| crystal | space group | system | theory | result | expt. |
|---|---|---|---|---|---|
| ordered WSe1.25Te0.75 | Cm, #8 | - | PBE+D3(BJ) | a-axis lattice constant 27.11 angstrom; lattice parameter b 3.362 angstrom; lattice parameter c 5.801 angstrom; calculated density 9.695 g/cm3; mean nearest-neighbour distance 2.582 angstrom; β angle of the conventional unit cell 101.3 degrees | - |
| InRu6La2Si3 | Pmm2, #25 | -1.5% [001] uniaxial strain | DFT (PBEsol) | a-axis lattice constant 3.742 angstrom; lattice parameter b 5.605 angstrom; lattice parameter c 9.875 angstrom; calculated density 8.685 g/cm3; mean nearest-neighbour distance 2.571 angstrom; shortest La–neighbor distance in the first coordination shell 3.102 angstrom | - |
| PtHfS2Se2 | Pm, #6 | - | PBE+D3(BJ) | a-axis lattice constant 5.793 angstrom; lattice parameter b 3.649 angstrom; lattice parameter c 5.946 angstrom; calculated density 7.869 g/cm3; mean nearest-neighbour distance 2.479 angstrom; β angle of the conventional unit cell 90.79 degrees | - |
| Hf5SiN8 | I-4, #82 | - | DFT (PBE) | a-axis lattice constant 7.435 angstrom; lattice parameter c 6.651 angstrom; calculated density 9.326 g/cm3; mean nearest-neighbour distance 1.930 angstrom; shortest N–neighbor distance in the first coordination shell 1.791 angstrom; distance from N to its farthest first-shell neighbor 2.148 angstrom | - |
| Co3Fe4 | R-3m, #166 | external pressure of 2.5 GPa | DFT (PBE) | a-axis lattice constant 2.523 angstrom; lattice parameter c 43.22 angstrom; calculated density 8.367 g/cm3; mean nearest-neighbour distance 2.492 angstrom; shortest Co–neighbor distance in the first coordination shell 2.456 angstrom; distance from Co to its farthest first-shell neighbor 2.530 angstrom | - |
| SnSi4CGe4 | R3m, #160 | external pressure of 3 GPa | DFT-LDA | a-axis lattice constant 3.761 angstrom; lattice parameter c 46.95 angstrom; calculated density 4.622 g/cm3; mean nearest-neighbour distance 2.242 angstrom; shortest C–neighbor distance in the first coordination shell 1.879 angstrom; distance from C to its farthest first-shell neighbor 1.879 angstrom | - |
| SnTa3S6 | P63/mcm, #193 | (0001) in-plane biaxial strain of -3% | DFT (PBE) | a-axis lattice constant 5.632 angstrom; lattice parameter c 14.93 angstrom; calculated density 6.915 g/cm3; mean nearest-neighbour distance 2.502 angstrom; shortest Ta–neighbor distance in the first coordination shell 2.461 angstrom; distance from Ta to its farthest first-shell neighbor 2.478 angstrom | - |
| MoWO6 | P4mm | -0.8% biaxial strain in the (001) plane | DFT (PBE) | a-axis lattice constant 5.288 angstrom; lattice parameter c 4.113 angstrom; calculated density 5.426 g/cm3; mean nearest-neighbour distance 1.814 angstrom; shortest W–neighbor distance in the first coordination shell 1.755 angstrom; distance from W to its farthest first-shell neighbor 1.904 angstrom | - |
| HfCe3O8 | P4/mmm, #123 | external pressure of 1.5 GPa | DFT (PBE) | a-axis lattice constant 3.776 angstrom; lattice parameter c 10.75 angstrom; calculated density 7.872 g/cm3; mean nearest-neighbour distance 2.302 angstrom; shortest O–neighbor distance in the first coordination shell 2.254 angstrom; distance from O to its farthest first-shell neighbor 2.766 angstrom | - |
| Ta2La3N3O4 | I-4m2, #119 | - | DFT (r2SCAN) | a-axis lattice constant 4.044 angstrom; lattice parameter c 20.75 angstrom; calculated density 8.659 g/cm3; mean nearest-neighbour distance 2.174 angstrom | - |
| Ir4Mn3SrO12 | Im-3, #204 | - | PBE+U | a-axis lattice constant 7.673 angstrom | - |
| HgBr2 | P42/nmc | -1% biaxial strain in the (001) plane | r2SCAN+D3(BJ) | a-axis lattice constant 4.148 angstrom; lattice parameter c 11.48 angstrom; calculated density 6.057 g/cm3; mean nearest-neighbour distance 2.650 angstrom; shortest Hg–neighbor distance in the first coordination shell 2.650 angstrom; distance from Hg to its farthest first-shell neighbor 2.650 angstrom | unstrained HgBr2 (orthorhombic, Cmc21): density = 6.11 g/cm³ |
| Nb4SiCN2 | C2/m, #12 | (001) in-plane biaxial strain of +4.5% | DFT (PBE) | a-axis lattice constant 10.80 angstrom; lattice parameter b 3.233 angstrom; lattice parameter c 6.616 angstrom; calculated density 6.376 g/cm3; mean nearest-neighbour distance 2.207 angstrom; shortest C–neighbor distance in the first coordination shell 2.083 angstrom | - |
| YAg3Si2 | P6/mmm | - | DFT (PBEsol) | a-axis lattice constant 5.545 angstrom; lattice parameter c 4.085 angstrom; calculated density 7.153 g/cm3; mean nearest-neighbour distance 2.696 angstrom | - |
| Ge2Sc2Te5 | P-3m1, #164 | +0.75% [0001] uniaxial strain | rev-vdW-DF2 | a-axis lattice constant 4.164 angstrom; lattice parameter c 17.19 angstrom; calculated density 5.619 g/cm3; mean nearest-neighbour distance 2.918 angstrom; shortest Te–neighbor distance in the first coordination shell 2.844 angstrom; distance from Te to its farthest first-shell neighbor 3.068 angstrom | - |
| Cd2ZnF2Br4 | I4/mmm, #139 | - | DFT (r2SCAN) | a-axis lattice constant 7.943 angstrom; lattice parameter c 8.519 angstrom; calculated density 4.003 g/cm3; mean nearest-neighbour distance 2.335 angstrom | - |
| WMoS4 | P-6m2 | +2.25% biaxial strain in the (0001) plane | PBE+D3(BJ) | a-axis lattice constant 3.223 angstrom; lattice parameter c 12.03 angstrom; calculated density 6.263 g/cm3; mean nearest-neighbour distance 2.419 angstrom; shortest W–neighbor distance in the first coordination shell 2.422 angstrom; distance from W to its farthest first-shell neighbor 2.422 angstrom | - |
| ordered ZnS0.25Se0.5Te0.25 | Pm, #6 | - | DFT (PBEsol) | a-axis lattice constant 6.569 angstrom; lattice parameter b 4.007 angstrom; lattice parameter c 6.935 angstrom; calculated density 5.268 g/cm3; mean nearest-neighbour distance 2.405 angstrom; β angle of the conventional unit cell 90.08 degrees | - |
| IGZO | R3m, #160 | -1.5% [0001] uniaxial strain | DFT (PBEsol) | a-axis lattice constant 3.334 angstrom; lattice parameter c 25.42 angstrom; calculated density 6.391 g/cm3; mean nearest-neighbour distance 1.979 angstrom; shortest O–neighbor distance in the first coordination shell 1.925 angstrom; distance from O to its farthest first-shell neighbor 2.195 angstrom | InGaZnO4 (amorphous): density = 5.9 g/cm³ (film, X-ray reflectivity) |
| Hf3Ge2 | P4/mbm, #127 | - | DFT (r2SCAN) | a-axis lattice constant 7.104 angstrom; lattice parameter c 3.697 angstrom; calculated density 12.12 g/cm3; mean nearest-neighbour distance 2.698 angstrom | a = 7.06, c = 3.72 Å (U3Si2 type) |
| chromium tetraboride | Immm, #71 | (010) in-plane biaxial strain of +3% | DFT (PBEsol) | a-axis lattice constant 2.915 angstrom; lattice parameter b 4.670 angstrom; lattice parameter c 5.631 angstrom; calculated density 4.126 g/cm3; mean nearest-neighbour distance 1.849 angstrom; shortest B–neighbor distance in the first coordination shell 1.777 angstrom | CrB4 (Immm): a = 2.866, b = 4.744, c = 5.477 Å (diffraction, on the paper's own axes); unstrained CrB4 (Pnnm): density = 4.25 g/cm³ (theoretical density) |
| NbVCN | P3m1, #156 | (0001) in-plane biaxial strain of -1.5% | DFT (r2SCAN) | a-axis lattice constant 2.895 angstrom; lattice parameter c 5.310 angstrom; calculated density 7.318 g/cm3; mean nearest-neighbour distance 2.101 angstrom; shortest C–neighbor distance in the first coordination shell 2.059 angstrom; distance from C to its farthest first-shell neighbor 2.174 angstrom | - |
| SnSTe | P3m1, #156 | +3% [0001] uniaxial strain | r2SCAN+D3(BJ) | a-axis lattice constant 3.873 angstrom; lattice parameter c 25.82 angstrom; calculated density 5.513 g/cm3; mean nearest-neighbour distance 2.747 angstrom; shortest S–neighbor distance in the first coordination shell 2.629 angstrom; distance from S to its farthest first-shell neighbor 2.648 angstrom | - |
| L12 Ru3Nb | Pm-3m, #221 | - | DFT (PBEsol) | a-axis lattice constant 3.850 angstrom; calculated density 11.53 g/cm3; mean nearest-neighbour distance 2.722 angstrom | - |